| compound | symmetry | system | functional | result | observed |
|---|---|---|---|---|---|
| AlIn3N4 | Cm, no. 8 | -2.25% biaxial strain in the (010) plane, other dimensions held | DFT-r2SCAN | mean electron mass 0.13 m_e | - |
| Hg2ZnTe3 | C2, no. 5 | +0.5% uniaxial strain along [100] | DFT-PBE | mean electron mass 0.23 m_e | - |
| rock-salt ScN | - | - | WC | bulk modulus 213 GPa | bulk modulus = 221 GPa (powder, synchrotron XRD in a diamond anvil cell to 53.9 GPa) |
| α-Ga2O3 | R-3c, no. 167 | - | HSE06@PBE | computed band gap 3.96 eV | band gap = 5.1 eV (α, corundum) |
| BiSbSeTe2 | - | 2D form | WC | lowest optical phonon at the zone centre (negative if imaginary) 44.39 cm⁻¹ | - |
| Hf3Si3N8 | R3, no. 146 | +0.75% uniaxial strain along [0001] | DFT-PBE | volume 11.9 Å³/atom | - |
| B20 OsSi | - | - | DFT (LDA) | volume 13.2 Å³/atom | volume = 13.22 Å³/atom (diffraction) |
| In6Se7 | P2_1/m, no. 11 | - | PET-OMAD-S (machine-learned potential) | lowest optical phonon at the zone centre (negative if imaginary) 20.63 cm⁻¹ | - |
| RuCo2NiSi8 | Cm, no. 8 | +6.75% shear strain between [001] and [010] | DFT-PBEsol | density of states within about 0.4 eV of the Fermi level 0.352 states/eV per atom; shear stress 4.387 GPa | - |
| KNbO3 | Pm-3m | +2.4% uniaxial strain along [111] | DFT-r2SCAN | volume 12.9 Å³/atom | unstrained KNbO3 (P4mm): volume = 12.98 Å³/atom (diffraction) |
| MgZn3O4 | P3m1 | +2.4% biaxial strain in the (0001) plane | DFT-PBEsol | hole mass (harmonic mean over directions) 0.807 m_e; energy relative to the unstrained cell 8.384 meV/atom; mean in-plane stress, positive in tension 4.588 GPa | - |
| YLuRu6C4 | P6/mmm, no. 191 | +2.25% biaxial strain in the (0001) plane | SevenNet-l3i5 (machine-learned potential) | energy relative to the unstrained cell 16.89 meV/atom; mean in-plane stress, positive in tension 9.439 GPa | - |
| rutile-type SiO2 | - | - | DFT-PBE | computed band gap 5.04 eV | optical gap = 8.75 eV (single crystal, 290 K, optical absorption threshold) |
| EuCuAl | Amm2 | - | PBE+U | lattice constant a 8.997 Å; lattice constant b 5.739 Å; lattice constant c 9.735 Å | - |
| TaNbO4 | I4_1md, no. 109 | - | PET-OMat-S (machine-learned potential) | elastic constant C44 87.18 GPa; Poisson's ratio (Hill average) 0.308; longitudinal speed of sound in a polycrystal 6.992 km/s; transverse speed of sound in a polycrystal 3.680 km/s; elastic Debye temperature 532.2 K | - |
| BaPbSn2O6 | P4/mmm, no. 123 | - | revPBE+D3 | computed band gap 0.94 eV | - |
| AlB3N3P | Imm2, no. 44 | - | rev-vdW-DF2 | hole mass (harmonic mean over directions) 0.555 m_e | - |
| CuVSSe | Pmm2, no. 25 | +0.5% biaxial strain in the (001) plane | DFT-PBEsol | net moment 0.50 μB/atom | - |
| Hf2TiN3 | C2/m, no. 12 | -2% uniaxial strain along [001] | DFT-PBEsol | volume 10.6 Å³/atom | - |
| CsMn2P2 | I4/mmm, no. 139 | no spin | DFT-r2SCAN | density of states within about 0.4 eV of the Fermi level 1.304 states/eV per atom | - |
| wurtzite InP | P63mc | -1% biaxial strain in the (0001) plane | DFT-PBEsol | energy relative to the unstrained cell 2.642 meV/atom; mean in-plane stress, positive in tension -1.471 GPa | - |
| W2MoGe2Si4 | Cm, no. 8 | -4.5% uniaxial strain along [010], other dimensions held | DFT-PBEsol | density of states within about 0.2 eV of the Fermi level 0.174 states/eV per atom; energy relative to the unstrained cell 38.77 meV/atom; uniaxial stress, positive in tension -20.67 GPa | - |
| Li2FeNi3O8 | R-3m, no. 166 | +2.25% biaxial strain in the (0001) plane, other dimensions held | DFT (LDA) | computed band gap 0.00 eV | - |
| beta-GaSe | P6_3/mmc, no. 194 | - | DFT (LDA) | volume 23.9 Å³/atom | volume = 24.24 Å³/atom (diffraction) |